{"compound": "tetragonal CeLaCd₃Pb₃", "space_group": "#115", "method": "SevenNet-0 (machine-learned potential)", "V/N [Å3/atom]": 28.1}
{"compound": "Ta3Co4Al", "space_group": "P4/mmm", "method": "rev-vdW-DF2+SOC", "N(E) within ~0.2 eV of EF [states/eV per atom]": 0.679}
{"compound": "Cs4Rb4ZnHgBi4", "space_group": "C2/m", "method": "r2SCAN+D3(BJ)", "remark": "doubtful", "hole effective mass mh* harmonically averaged over directions [m0]": 1.216}
{"compound": "wolframite nickel tungstate", "method": "r2SCAN meta-GGA", "V/N [Å3/atom]": 10.6, "observed": "volume = 10.65 Å³/atom (diffraction)"}
{"compound": "hexagonal Nb₂NiAl₃", "space_group": "#194", "method": "HSE06 hybrid DFT", "remark": "doubtful: it includes the strain energy of another functional's geometry", "formation enthalpy [eV/atom]": -0.60}
{"compound": "NaLaIn2I6", "space_group": "R3", "system": "-3% uniaxial strain along [0001]", "method": "r2SCAN-L", "computed minimum direct energy gap [eV]": 2.608}
{"compound": "cubic TiCo", "space_group": "#221", "method": "WC", "remark": "doubtful: the cell isn't fully relaxed", "V/N [Å3/atom]": 12.7}
{"compound": "tetragonal strontium molybdate", "system": "P = 16 GPa", "method": "HSE06+BSE", "exciton binding energy (lowest direct state) [eV]": 1.373, "energy of the lowest optically active exciton [eV]": 4.141, "refractive index at 589 nm including excitonic effects": 2.069, "observed": "SrMoO4 (I41/a) at ambient pressure: refractive index = 1.91 (at 589 nm)"}
{"compound": "L10 FeNi", "space_group": "#123", "system": "P = 2 GPa", "method": "DFT (PBEsol)", "(V − V0)/V0 [%]": -0.918}
{"compound": "orthorhombic CaIrIn", "space_group": "#62", "method": "vdW-DF-cx", "formation enthalpy [eV/atom]": -0.41}
{"compound": "tetragonal La₂Pd₂Tl", "space_group": "#127", "method": "MACE-MPA-0 (machine-learned potential)", "lowest optical-branch frequency at the BZ center (negative for an imaginary mode) [1/cm]": 41.35}
{"compound": "orthorhombic indium selenide chloride", "space_group": "#59", "method": "HSE06+D3", "computed minimum direct energy gap [eV]": 1.699, "median optical transition energy E_med [eV]": 6.412}
{"compound": "tetragonal Hf₂CoIn", "space_group": "#123", "method": "SCAN", "remark": "doubtful: it includes the strain energy of another functional's geometry", "formation enthalpy [eV/atom]": -0.36}
{"compound": "monoclinic Ta₂Se₃", "space_group": "#11", "system": "+1.5% isotropic strain within the (001) plane", "method": "PET-OMat-S (machine-learned potential)", "V/N [Å3/atom]": 20.9}
{"compound": "C3H6N8", "space_group": "P-1", "system": "+1% biaxial strain in the (001) plane", "method": "HSE06+D3(BJ)", "computed minimum direct energy gap [eV]": 5.338}
{"compound": "monoclinic NaSnF₂I", "space_group": "#11", "method": "DFT (PBEsol)", "me* [m0]": 0.69}